wurtzite zinc sulfide by MS1 → computed largest energy gap near the Fermi level 2.780 eV, computed HOMO-LUMO energy gap ΔEHL 2.780 eV [expt.: band gap = 3.91 eV (2H, 2 K, gap at Gamma)]
InNbO4 (indium niobate) (P2/c), Te_In, on 1 of 4 sublattice sites by DFT-HSE06 → computed largest energy gap near the Fermi level 2.587 eV, computed HOMO-LUMO energy gap ΔEHL 0.000 eV, total spin magnetic moment of the cell 1 μB, maximum atom-resolved spin moment 0.186 μB
CdZn7O8 (Pmm2), neutral V_Zn (site 4 of 4), supercell of 32 atoms by CAM-B3LYP (remark: doubtful) → computed largest energy gap near the Fermi level 2.362 eV
2H-copper aluminum oxide (P63/mmc), Ru_Al, Ru doping level: 5.56% by r2SCAN+rVV10 → computed largest energy gap near the Fermi level 1.259 eV, computed HOMO-LUMO energy gap ΔEHL 0.732 eV
wolframite-type indium tantalate, C_O (next to 1 In and 2 Ta), on 1 of 16 sublattice sites by DFT-PBEsol (remark: doubtful) → computed largest energy gap near the Fermi level 0.836 eV
MgCd3Se2Te2 (Amm2), Cl_Se, on 1 of 8 sublattice sites by DFT-PBEsol → computed largest energy gap near the Fermi level 0.736 eV, computed HOMO-LUMO energy gap ΔEHL 0.000 eV
O1-nickel dioxide (P-3m1) by GW (G0W0@r2SCAN) → computed largest energy gap near the Fermi level 2.051 eV, computed HOMO-LUMO energy gap ΔEHL 2.051 eV
MgAl2O4 (magnesium aluminate) (I41/amd), Cr_Al, on 1 of 8 sublattice sites by DFT-HSE06 → computed largest energy gap near the Fermi level 5.539 eV, computed HOMO-LUMO energy gap ΔEHL 5.539 eV, total spin magnetic moment of the cell 3 μB, maximum atom-resolved spin moment 2.880 μB
scandium aluminate perovskite by SOGGA11 → computed largest energy gap near the Fermi level 4.886 eV, computed HOMO-LUMO energy gap ΔEHL 4.886 eV
beta-Y2Si2O7 (C2/m), Mo substituting for Si, 1 in 6 by DFT-HSE06 → computed largest energy gap near the Fermi level 3.251 eV, computed HOMO-LUMO energy gap ΔEHL 3.251 eV, total spin magnetic moment of the cell 2 μB, maximum atom-resolved spin moment 1.096 μB
CaHBr2 (P-1), I_Br (site 2 of 2), on 1 of 16 sublattice sites by DD-PBE0 → computed largest energy gap near the Fermi level 8.365 eV, computed HOMO-LUMO energy gap ΔEHL 8.365 eV
ZrP2S6 (P42/m), Sn_P, on 1 of 8 sublattice sites by BLYP → computed largest energy gap near the Fermi level 1.541 eV, computed HOMO-LUMO energy gap ΔEHL 0.000 eV
Pt2S3Se, Te_S (site 1 of 3) in a sheet, Te doping level: 8.33% by DFT-HSE06 → computed largest energy gap near the Fermi level 2.301 eV, computed HOMO-LUMO energy gap ΔEHL 2.301 eV
Cu2CdGeTe4 (I-42m), Au substituting for Cu, 10% Au by DFT-HSE06 → computed largest energy gap near the Fermi level 0.682 eV, computed HOMO-LUMO energy gap ΔEHL 0.682 eV
Zn8S4Se3Te (P3m1), Sb substituting for S (site 3 of 4), 1 in 12 by r2SCAN50 (remark: doubtful: the run may have ended in a false, metastable or unconverged electronic or spin state) → computed largest energy gap near the Fermi level 1.554 eV, computed HOMO-LUMO energy gap ΔEHL 0.000 eV, total spin magnetic moment of the cell 0.000 μB, maximum atom-resolved spin moment 0.134 μB
double perovskite strontium aluminum tantalate by DFT-HSE06 → computed largest energy gap near the Fermi level 5.144 eV, computed HOMO-LUMO energy gap ΔEHL 5.144 eV
Cs2PdH2 (I4/mmm), neutral V_Pd, supercell of 25 atoms by optPBE-vdW → computed largest energy gap near the Fermi level 1.571 eV, computed HOMO-LUMO energy gap ΔEHL 1.571 eV
1T-tin diselenide (P-3m1), Hf_Sn, Hf doping level: 11.1% by DFT (LDA) → computed largest energy gap near the Fermi level 0.481 eV, computed HOMO-LUMO energy gap ΔEHL 0.481 eV [expt.: undoped SnSe2 (P-3m1): band gap = 1.02 eV]
CuSiO3 (copper metasilicate) (Pmma), Nb_Si, Nb doping level: 25% by rVV10 (remark: not the ground state; doubtful) → computed largest energy gap near the Fermi level 0.900 eV [expt.: undoped CuSiO3 (dehydrated dioptase, R-3): band gap = 3.52 eV (powder, 300 K, UV-VIS reflectance)]
Ba2SrHf2O7 (I4/mmm) by SOGGA11-X → computed largest energy gap near the Fermi level 7.116 eV, computed HOMO-LUMO energy gap ΔEHL 7.116 eV
InGaWO6 (P-421m), neutral V_W, supercell of 36 atoms by DFT-HSE06 → computed largest energy gap near the Fermi level 2.472 eV, computed HOMO-LUMO energy gap ΔEHL 2.472 eV, total spin magnetic moment of the cell 6 μB, maximum atom-resolved spin moment 0.892 μB
Cs2MnCl4 (cesium tetrachloromanganate(II)) (C2/m) by DFT-PBEsol → computed largest energy gap near the Fermi level 2.225 eV, computed HOMO-LUMO energy gap ΔEHL 2.225 eV
CaZn3F8 (Cm) by DD-r2SCANH → computed largest energy gap near the Fermi level 9.933 eV, computed HOMO-LUMO energy gap ΔEHL 9.933 eV
KNaMg2Bi2 (P4mm), Ge_Bi (site 1 of 2), on 1 of 8 sublattice sites by DFT-HSE06 → computed largest energy gap near the Fermi level 0.397 eV, computed HOMO-LUMO energy gap ΔEHL 0.000 eV, maximum atom-resolved spin moment 0.178 μB